Cu2Sb-type MnAlGe(100) surface, 5.8 Å film
functional: GGA-PBEsol
E_vac − EF: 4.64 eV

diamond cubic Si in Fd-3m
functional: PET-OMAD-S (machine-learned potential)
incompressibility: 88 GPa
lab value: bulk modulus 99 GPa (experimental reference value)

tetragonal Hf2Ge in #140
functional: GGA-PBEsol
lattice parameter a: 6.544 Å
cell parameter along the c axis: 5.249 Å
density: 12.70 g/cm3
mean nearest-neighbor separation: 2.742 Å
average distance d_avg from Ge to the 10 nearest atoms: 2.766 Å
lab value: a = 6.595 Å (polycrystal, powder X-ray diffraction)

InGa3Sb4 in P-4m2, neutral In interstitial, 32-atom cell
functional: revPBE+D3(BJ)
calculated E_gap (HOMO-LUMO): 0.000 eV

SiP, two-dimensional crystal
functional: GGA-PBE
lattice parameter a: 3.535 Å
b-axis lattice constant: 20.55 Å
geometric thickness (center to center of the outermost atoms): 4.726 Å

triclinic TaNbTiVSe8 in #2
functional: GGA-PBE
magnetization M: 0.19 Bohr magnetons per atom

cubic CdZn3Se4 in #215, Sb incorporated on the Cd sublattice, 1 in 4
functional: DFT-LDA
remark: doubtful: it includes the strain energy of another functional's geometry
substitution energy E_sub: 3.03 eV

TaSn2Se6, sheet
functional: PBE+rVV10L
calculated band gap: 0.00 eV

monoclinic MnFeV2O7 in #5, neutral vacant O site (site 2 of 4), 33-atom cell
functional: GGA-PBE
net magnetic moment of the simulation cell (spin only): 29 μB
maximum local spin moment: 3.857 μB

CuPt-ordered Ga2AsSb in #160
functional: PBE+D3(BJ)
remark: doubtful
DOS within ~0.2 eV of EF: 0.020 states/eV per atom

orthorhombic In3P2Sb in #20
functional: GGA-PBE
density: 4.957 g/cm3
mean nearest-neighbor separation: 2.636 Å
lattice parameter a: 6.198 Å
b-axis lattice constant: 18.45 Å
cell parameter along the c axis: 6.188 Å
average distance d_avg from Sb to the 4 nearest atoms: 2.821 Å

rhombohedral La4HfTi3O14 in #166
functional: HSEsol
calculated band gap: 4.53 eV

M'-YTaO4 in P2/c, (010) surface, 11.1 Å film
functional: GGA-PBE
surface formation energy: 0.58 J/m2

Ti2AlC MAX phase(10-10) surface in #194, 5.3 Å film
functional: GGA-PBE
E_vac − EF: 4.24 eV

TiWO5 in Pmn21, (100) surface, 7.6 Å film
functional: GGA-PBE
electron affinity χ: 4.69 eV

YSc2InN4 in I4/mmm
functional: PET-MAD-S 1.6 (machine-learned potential)
incompressibility: 181 GPa